Simulation summary

optB88-vdW predicts that Ni4PtPdB2 (Amm2) (+1.6% biaxial strain in (001), no Poisson relaxation) has a calculated band gap of 0.00 eV.

DD-RSH-CAM gives GaInRb2As2O (Cm) (at 2 GPa) a calculated smallest direct gap of 2.052 eV.

GGA-PBEsol gives Ni4SnS4 (I-42m) an energy of formation of -0.15 eV per atom.

r²SCAN gives VTlN2 (Fd-3m) a shear modulus (Hill average) of 28.86 GPa, a Young's modulus (Hill average) of 80.16 GPa, an elastic constant C11 of 142.8 GPa, an elastic constant C12 of 108.5 GPa and an elastic constant C44 of 40.87 GPa.

Stillinger-Weber (force field) predicts that Hg5CdS2Te4 (P3m1) has a bulk modulus of 49 GPa.

HSE06@PBE predicts that Zn2HgCdTe4 (Cm) has a calculated smallest direct gap of 1.101 eV.

SevenNet-l3i5 (machine-learned potential) gives Al4SnNi7 (P-3m1) a bulk modulus of 157 GPa.

LC-ωPBE predicts that TaCsAs2O8 (C2/m) (-0.5% (010) biaxial strain) has a calculated band gap of 10.78 eV.

r²SCAN predicts that Al5Ag3 (Pmmm) has a density of states within about 0.2 eV of the Fermi level of 0.338 states/eV per atom.

r²SCAN predicts that Al2Cd3S5Se (R3) (fixed Zn3Al2S5Se cell) has a calculated band gap of 2.61 eV.

GGA-PBEsol predicts that In4Ga2P5As (P3m1) has a volume of 24.0 Å³ per atom.

MACE-MPA-0 (machine-learned potential) predicts that Lu3AlO (Pm-3m) has an energy of formation of -1.41 eV per atom.

PET-OMAD-S (machine-learned potential) gives Na6Cs3SbAs2O12 (I222) (+1.5% shear, axes [010] and [001]) an energy relative to the unstrained cell of 0.176 meV/atom and a shear stress of 0.227 GPa.

TASK predicts that K2LiTiCl6 (P-3m1) has a calculated band gap of 0.58 eV.

r2SCANh predicts that C8H26Al2N4 (P-1) (+1% (001) biaxial strain) has a calculated smallest direct gap of 4.973 eV.

PET-OMat-S (machine-learned potential) predicts that Rh4MnTi5 (P4/mmm) has a bulk modulus of 181 GPa.

r²SCAN gives B2CSe (I-42d) a mean electron mass of 0.34 electron masses.

GGA-PBEsol predicts that FePSe (P2_1/c) (under uniaxial strain of +0.75% in the [001] direction) (remark: doubtful: the gap is so narrow that the bands may be inverted) has a hole mass (harmonic mean over directions) of 0.930 m_e.

PBEsol+U+D3(BJ) gives UNI (P4/nmm) (remark: doubtful: it relaxed to a cell whose proportions differ from the given one's by over 8%) a density of states within about 0.2 eV of the Fermi level of 0.322 states/eV per atom, a spin polarisation near the Fermi level of 100 % and a largest spin moment on one atom of 1.753 μB.

r²SCAN predicts that In7P4As3 (R3m) (ordered R3m structure with 29% unlike-atom pairs) has a calculated band gap of 0.48 eV.

r²SCAN predicts that chalcopyrite InCuTe2 has a calculated smallest direct gap of 0.435 eV. Experiment gives InCuTe2 (I-42d) a band gap of 0.93 eV (polycrystal, 295 K, diffuse reflectance).

GGA-PBEsol predicts that GdAg2In (Fm-3m) has a net moment of 1.78 μB per atom.

r²SCAN gives In2Zr3S6 (C2/m) (-0.75% (010) biaxial strain) a lattice constant a of 6.244 Å, a lattice constant b of 10.93 Å, a lattice constant c of 7.879 Å, a density of 4.455 g/cm³, a mean distance to the nearest neighbour of 2.673 Å and a shortest distance from S to its first shell of neighbours of 2.583 Å.

GGA-PBEsol predicts that SnNb5 (Cmmm) has a volume of 18.0 Å³ per atom.